Computed values

When gallium antimonide is calculated with DFT (PBEsol), the Vickers hardness (empirical estimate) is 4.682 GPa, the longitudinal speed of sound in a polycrystal is 4.079 km/s, the transverse speed of sound in a polycrystal is 2.357 km/s and the elastic Debye temperature is 255.1 K. When it is measured, the Knoop hardness is 4.5 GPa, the longitudinal speed of sound is 4.26 km/s (298 K), the transverse speed of sound is 2.52 km/s and the Debye temperature is 266 K (referred to 0 K).